{"compound": "rhombohedral Zr2NbMo3", "space_group": "R-3m", "method": "DFT (r2SCAN)", "atomic volume [A^3/atom]": 18.7}
{"compound": "tetragonal ordered FrNa0.5Li0.5S", "space_group": "P-4m2", "method": "hybrid DFT (HSE06)", "atomic volume [A^3/atom]": 29.7}
{"compound": "MgHg4S5", "space_group": "P3m1", "method": "DFT-PBEsol", "atomic volume [A^3/atom]": 24.9}
{"compound": "orthorhombic Cu2SiS2Te", "space_group": "Imm2", "method": "DFT-PBEsol", "atomic volume [A^3/atom]": 19.7}
{"compound": "rhombohedral TiMo3", "space_group": "R-3m", "system": "(11-20)-plane biaxial strain: +3%", "method": "DFT (r2SCAN)", "atomic volume [A^3/atom]": 16.1}
{"compound": "tetragonal TiMoPt4Ag2", "space_group": "P-4m2", "method": "hybrid DFT (HSE06)", "atomic volume [A^3/atom]": 15.8}
{"compound": "HfZrN2", "space_group": "Pmmn", "method": "DFT-PBEsol", "atomic volume [A^3/atom]": 11.6}
{"compound": "AgInS2", "space_group": "R-3m", "measured": "volume 19.76 Å³/atom (diffraction)", "method": "SCAN", "atomic volume [A^3/atom]": 19.8}